Computed values

| Formula | Symmetry | Case | measured | Functional | Remark | Result |
|---|---|---|---|---|---|---|
| MnFe4Pt2Ni3 | Pm | +1% uniaxial strain along [010] | - | vdW-DF-cx | - | total magnetic moment per atom 1.72 μB per atom |
| α-germanium(II) telluride | R3m | +1.5% uniaxial strain along [11-20], other dimensions held | unstrained GeTe (rhombohedral ferroelectric, R3m): highest zone-centre phonon = 127 cm⁻¹ (Raman scattering) | PET-MAD-S 1.6 (machine-learned potential) | without LO-TO splitting | highest Γ-point phonon frequency 148 cm⁻¹ |
| ordered Sc0.6Al0.4N | Immm | - | - | r²SCAN | - | direction-averaged hole mass mh (harmonic mean) 0.416 m0 |
| ordered HfS0.5Se1.5 | P3m1 | - | HfS0.5Se1.5 (alloy, P-3m1): band gap = 1.35 eV (300 K, optical absorption edge) | GW (G0W0 from PBE) | - | computed direct gap Eg,dir 2.098 eV |
| CrZrHfN3 | I4mm | - | - | BLYP | - | total magnetic moment per atom 0.46 μB per atom |
| LuS | F-43m | - | LuS (Fm-3m): formation enthalpy = -416.6 kJ/mol (powder, 298 K, Knudsen effusion mass spectrometry with Gibbs-Duhem integration) | PBE+D3 | - | E_f -1.60 eV atom⁻¹ |
| silicon(IV) oxide | Pna21 | - | - | PW91 | doubtful | direction-averaged hole mass mh (harmonic mean) 2.232 m0 |
| Sr2NF | R-3m | - | - | PBE | doubtful | direction-averaged hole mass mh (harmonic mean) 2.791 m0 |
| ZrWN2 | Imm2 | - | - | PBE | - | volume 11.2 Å³/atom |
| Pt6Ge2Si | P-62m | +2% uniaxial strain along [1-100] | - | LDA | - | volume 14.7 Å³/atom |
| LiPtCu | Imma | - | - | PBEsol | - | wavenumber of the lowest-lying optical phonon at the Brillouin zone centre (negative if imaginary) 34.49 cm⁻¹ |
| zinc-blende gallium monoarsenide | F-43m | +1.5% biaxial strain in the (110) plane, other dimensions held | - | LDA | - | E_strain 5.416 meV atom⁻¹; direction-averaged in-plane stress σip (positive for tension) 2.530 GPa |
| Fe3PtNi8 | Pmmm | -3% biaxial strain in the (001) plane | - | EAM (force field) | - | volume 11.0 Å³/atom |
| LaTiAl2O6 | I-42m | at 1.5 GPa | - | r²SCAN | - | volume 10.0 Å³/atom |
| TiWTa2 | C2/c | - | - | PBEsol | - | volume 16.7 Å³/atom |
| PbHgSeTe | P3m1 | - | - | r²SCAN | - | volume 38.0 Å³/atom |
| zinc-blende ZnS | - | -1% uniaxial strain along [111] | unstrained ZnS (F-43m): volume = 20.51 Å³/atom (diffraction) | LDA | - | volume 18.5 Å³/atom |
| zinc silicon nitride | R3m | -1.6% biaxial strain in the (0001) plane | - | PBEsol | without LO-TO splitting | highest Γ-point phonon frequency 1019 cm⁻¹ |
| Ta3Ru2Rh2Co5 | Pmm2 | - | - | PBE | - | longest center-to-vertex distance in the Rh coordination polyhedron 2.701 Å |
| ScInGa2O6 | R3 | R3 order with 50% unlike pairs | - | LDA | doubtful: it includes the strain energy of another functional's geometry | E_f -2.50 eV atom⁻¹ |
| ZrMoS4 | P-6m2 | - | - | PBE+D3(BJ) | - | C44 8.23 GPa; Poisson's ratio (Voigt–Reuss–Hill average) 0.302 |
| tungsten(IV) telluride | - | freestanding sheet, +0.8% biaxial strain in its plane | - | PBEsol | - | E_strain 1.439 meV atom⁻¹; mean in-plane stress (σxx + σyy)/2 (negative in compression) 0.858 N/m |
| ordered MoSe1.75S0.25 | - | freestanding sheet | - | MS2 | - | computed energy gap 1.58 eV |
| Na2YSe2F | Cmmm | - | - | SevenNet-0 (machine-learned potential) | - | E_f -1.90 eV atom⁻¹ |
| tetragonal indium(II) telluride | I4/mcm | - | InTe (Fm-3m): volume = 29.22 Å³/atom (diffraction) | r²SCAN | - | volume 33.3 Å³/atom |
| KAg2PS4 | I-42m | +3% biaxial strain in the (100) plane, other dimensions held | - | GLLB-SC | - | average electron effective mass 0.26 m0 |
| Pb3HfNb2O9 | Cmmm | +1.2% biaxial strain in the (001) plane | - | PBEsol | doubtful | E_strain 4.314 meV atom⁻¹ |
| FeAl2F9 | P-3m1 | -2% biaxial strain in the (0001) plane | - | LDA | - | total magnetic moment per atom 0.42 μB per atom |
| BeY3PS4 | P-43m | -1.5% biaxial strain in the (001) plane | - | PBE | - | density 3.613 g/cc; average nearest-neighbor distance 2.370 Å; shortest S–X distance (X in the first shell) 2.049 Å; longest center-to-vertex distance in the S coordination polyhedron 2.049 Å; (001) out-of-plane strain 1.750 % |
| ordered Cd0.875Hg0.125S | Cm | +2% biaxial strain in the (010) plane, other dimensions held | - | CHGNet 0.3.0+D3(BJ) (machine-learned potential) | - | E_strain 7.248 meV atom⁻¹; direction-averaged in-plane stress σip (positive for tension) 2.211 GPa |
| CuGa5Se8 | P-42m | - | - | LDA | - | volume 22.7 Å³/atom |
| Bi3GaSe3Te3 | - | freestanding sheet, on the lattice of Bi3SbSe3Te3 | - | WC | - | electron affinity (EA) 4.95 eV |